DFT results

* monoclinic C2GeSi7Sn2 in Cm, No. 8: r²SCAN formation enthalpy 0.35 eV per atom
* rhombohedral S2V in R-3m, No. 166, nanosheet, layer count 1: DFT-LDA work function Φ 5.71 eV
* trigonal Hg2S2SeZn(11-20) in P3m1, No. 156, film thickness 6.2 Å: HSE E_vac − E_CBM 4.26 eV
* cubic TeZn(110), film thickness 4.4 Å: GGA-PBEsol computed smallest valence-to-conduction band gap at the same k-point 2.521 eV [observed: bulk TeZn (cubic, F-43m): band gap 2.26 eV (300 K)]
* face-centered cubic Ru(001), film thickness 13.1 Å: GGA-PBE work function Φ 4.64 eV [observed: Ru (P63/mmc): work function 5.52 eV ((001) face)]
* ReMn5Pt2 in P4/mmm, neutral Pt vacancy (next to 12 Mn), 32-atom cell: GGA-PBE average nearest-neighbor outward relaxation at the defect site -0.020 Å, maximum host-atom displacement 0.059 Å
* rock-salt AgCl in Fm-3m, (001) surface, 8.4 Å film: r²SCAN valence band maximum below the vacuum level 5.78 eV [observed: AgCl (Fm-3m): ionisation energy 7.55 eV (UPS)]
* monoclinic C5Si3Ta2 in Cm, No. 8: PW91 (remark: doubtful) density of electronic states g(E) within roughly 0.4 eV on either side of the Fermi level 0.226 states/eV per atom
* orthorhombic SiSr in Cmcm, No. 63: PBE+D4 (remark: doubtful) average v_F 3.501 10⁵ m/s
* c-BP(110), film thickness 9.6 Å: SCAN E_vac − E_CBM 5.06 eV
* testibiopalladite (PdSbTe), (001)-oriented surface, film thickness 13.3 Å: GGA-PBE average nearest-neighbor distance 2.705 Å, slab thickness between the outermost nuclei 11.63 Å, minimum interatomic distance 2.658 Å
* low cristobalite (O2Si): non-SCC DFTB (tight binding) V/N 13.5 Å3/atom [observed: volume 14.27 Å³/atom (diffraction)]
* orthorhombic AsNbPTa(010) in Imm2, No. 44, film thickness 5.1 Å: GGA-PBEsol γ_surf 2.83 J m⁻²
* Mg3P2 in P-3m1, (11-20) surface, 10.3 Å film: PBEsol+D3 computed VBM–CBM gap 0.84 eV [observed: bulk Mg3P2 (Ia-3): band gap 1.6 eV (approximate value)]
* orthorhombic AlN3ScY in Pmmm, No. 47: PET-OMat-S (machine-learned potential) formation enthalpy -1.46 eV per atom
* cubic NbO6Pb2Zr in Fm-3m, No. 225: MACE-MPA-0 (machine-learned potential) B_0 158 GPa
* orthorhombic BiISe(010) in Pnma, No. 62, film thickness 4.2 Å: GGA-PBE E_vac − E_CBM 3.97 eV [observed: BiISe (Pnma): electron affinity 4.1 eV (film, UPS ionisation energy minus the measured optical gap)]
* orthorhombic Cd3Se2Te in Cmc21, No. 36: GGA-PBE (remark: doubtful: the gap is so narrow that the bands may be inverted) electron effective mass 0.04 m_e
* orthorhombic N5Ti2VZr2 in Imm2, No. 44: PET-OMat-S (machine-learned potential) formation enthalpy -1.58 eV per atom
* tetragonal As2HfNi4 in P42/mnm, No. 136, Hf_Ni[0], 28-atom supercell: r²SCAN average nearest-neighbor outward relaxation at the defect site 0.089 Å, maximum host-atom displacement 0.229 Å
* tetragonal Ba2IrO4 in I4/mmm, No. 139, O_i[0], 35-atom supercell: r²SCAN+D3(BJ)-ATM density of electronic states g(E) within roughly 0.4 eV on either side of the Fermi level 0.560 states/eV per atom
* trigonal CdGeN2 in P3m1, No. 156: PBE+rVV10L (remark: doubtful) density of electronic states g(E) within roughly 0.4 eV on either side of the Fermi level 0.114 states/eV per atom
* rhombohedral B4MoW in R3m, No. 160: PET-MAD-S 1.6 (machine-learned potential) lowest Γ-point phonon frequency excluding acoustic modes (imaginary reported as negative) 154.6 cm-1
* Ge3N4 in P31c, C substituting for N (site 3 of 4), 1 in 16: DFT-LDA (remark: doubtful: it includes the strain energy of another functional's geometry) substitution energy E_sub 3.03 eV